Within PBE, gallium mononitride is found to have a volume per atom of 11.7 A^3/atom. As measured, it has a volume of 11.52 Å³/atom (diffraction).
Ag at the Zn position (Ag_Zn) (site 3 of 3) in monoclinic ordered Mg0.4Zn0.6Te (space group Cm, no. 8) (1 of 9 replaced) was studied in PBEsol, where its cell parameter a equals 7.586 Å, its unit-cell edge length b equals 4.379 Å, its lattice parameter c equals 18.29 Å, its ⟨dNN⟩ (dopant site, 4-fold coordination) equals 2.729 Å and its atomic volume change ΔΩ/Ω0 equals 0.440 %.
Within r2SCAN, a (010)-oriented monoclinic gold monoselenide surface (space group C2/m, no. 12) (t_film = 5.6 Å) is found to have a DOS within ~0.2 eV of EF of 0.471 states/eV per atom.
a (11-20)-oriented trigonal In2AlAs3 surface (space group P3m1, no. 156) (t_film = 4.3 Å) was studied in SevenNet-l3i5 (machine-learned potential), where its specific surface energy equals 0.41 J m-2.
monoclinic YInSi2O7 (space group C2, no. 5) was studied in MACE-MPA-0 (machine-learned potential), where its volume per atom equals 12.9 A^3/atom.
Within r2SCAN+rVV10, rhombohedral SbAsI6 (space group R3, no. 146) (remark: doubtful: it includes the strain energy of another functional's geometry) is found to have a formation energy per atom of -0.57 eV/atom.
Within PBEsol, the (11-20) surface of Hf2ZrCN (space group R3m) (9.7 Å film) is found to have a work function of 3.46 eV.
Within LDA, a neutral Si-on-W antisite (Si_W) in orthorhombic WTi3Si4 (space group Pmm2, no. 25) (32-atom cell, chemical potentials of the pure elements) (remark: doubtful: it includes the strain energy of another functional's geometry) is found to have a defect formation energy of 0.57 eV.